CsCl-type iron monoaluminide, (110) face, 6.0 Å film; DFT (PBE); total magnetic moment per atom: 0.79 μ_B/atom
Ni in Fm-3m, (001) surface, 10.4 Å film; DFT (PBEsol) (remark: doubtful); total magnetic moment per atom: 0.67 μ_B/atom
CoFe, (001) film, about 8 Å thick ({110} on the underlying cubic axes); DFT (PBE); total magnetic moment per atom: 2.21 μ_B/atom
β-cobalt metal, (111) face, 8.0 Å film; PW91; total magnetic moment per atom: 1.64 μ_B/atom
Co4 Ni1 Rh2 in Imm2, no. 44; DFT (PBE); total magnetic moment per atom: 1.15 μ_B/atom
L11 NiCu in R-3m; DFT (PBEsol) (remark: doubtful); total magnetic moment per atom: 0.09 μ_B/atom
MnNi2Cl6 in C2/m, sheet, 1 layer; vdW-DF-cx; total magnetic moment per atom: 1.00 μ_B/atom
vanadium(IV) oxide in Pnma, no. 62, (010) face, 3.9 Å film; DFT (PBE); total magnetic moment per atom: 0.33 μ_B/atom
CuAl2-type chromium diantimonide in I4/mcm, no. 140, (101) face, 6.5 Å film; DFT-LDA; total magnetic moment per atom: 0.81 μ_B/atom
Au3 Cr1 in Pm-3m, no. 221, (111) face, 9.3 Å film; DFT (PBEsol); total magnetic moment per atom: 1.10 μ_B/atom
Ba1 O4 Rh1 Sr1 in I4mm, no. 107; r2SCAN+rVV10; total magnetic moment per atom: 0.15 μ_B/atom
RbMnSb in P4/nmm, (100) surface, 9.2 Å film; DFT (PBEsol) (remark: not the ground state); total magnetic moment per atom: 1.30 μ_B/atom
nickel hexathiohypodiphosphate in C2/m, no. 12, freestanding sheet, 1 layer; DFT-LDA (remark: not the ground state); total magnetic moment per atom: 0.00 μ_B/atom
Co1 Ru1 in P4/mmm, no. 123, (110) face, 7.2 Å film; DFT (PBE) (remark: doubtful); total magnetic moment per atom: 0.23 μ_B/atom
L10 FePd in P4/mmm; RPBE; total magnetic moment per atom: 1.62 μ_B/atom [lab value: Fe0.5Pd0.5 (alloy, Fm-3m): saturation moment per atom = 1.586 μB]
Ag1 Al2 Co1 in P4/mmm, no. 123, (110) face, 8.1 Å film; DFT (PBE); total magnetic moment per atom: 0.00 μ_B/atom
Al2 Co1 Ni1 in P4/mmm, no. 123, (110) face, 8.2 Å film; DFT (PBEsol); total magnetic moment per atom: 0.05 μ_B/atom
Fe4Ni in C2/m, (100) surface, 11.6 Å film; DFT (PBE); total magnetic moment per atom: 2.28 μ_B/atom
D022 VPd3, (100) face, 3.8 Å film; DFT (PBEsol); total magnetic moment per atom: 0.39 μ_B/atom
L12 FeNi3 in Pm-3m, (111) surface, 4.0 Å film; DFT (PBEsol); total magnetic moment per atom: 1.16 μ_B/atom
HfZr3Mn8 in P3m1; r2SCAN meta-GGA; total magnetic moment per atom: 0.66 μ_B/atom
Fe2 Ni1 in Cmme, no. 67; DFT (PBEsol); total magnetic moment per atom: 1.77 μ_B/atom
Cu2Sb-type manganese aluminum germanide; DFT (PBEsol); total magnetic moment per atom: 0.59 μ_B/atom [lab value: saturation moment per atom = 0.567 μB (Cu2Sb type)]
IrCoGeSi, (100) film, about 14 Å thick (on the ordered crystal's own axes), with Pd for the outermost Ge; DFT (PBE); total magnetic moment per atom: 0.22 μ_B/atom
Re3 S4 Se4 W1 in P-6m2, no. 187; PBE+D3(BJ); total magnetic moment per atom: 0.02 μ_B/atom
Co1 Fe1 Ni1 in P3m1, no. 156, (11-20) face, 4.9 Å film; DFT-LDA; total magnetic moment per atom: 1.68 μ_B/atom
L10 FeNi in P4/mmm, no. 123, (110) face, 5.2 Å film; PW91; total magnetic moment per atom: 1.74 μ_B/atom
orthorhombic manganese monophosphide, (001) face, 11.7 Å film; DFT (PBE); total magnetic moment per atom: 0.85 μ_B/atom
TiVO4 in Cmmm, (010) surface, 13.0 Å film; BLYP; total magnetic moment per atom: 0.17 μ_B/atom
Ba2 Mn1 Sb4 Ti1 in I-4m2, no. 119, (100) face, 4.4 Å film; DFT (PBE) (remark: doubtful); total magnetic moment per atom: 0.61 μ_B/atom
Br3 Cl3 Cr1 V1, freestanding sheet; DFT (PBEsol); total magnetic moment per atom: 0.62 μ_B/atom
Co3 Pd1 in Imm2, no. 44, (100) face, 7.7 Å film; DFT (PBE); total magnetic moment per atom: 1.46 μ_B/atom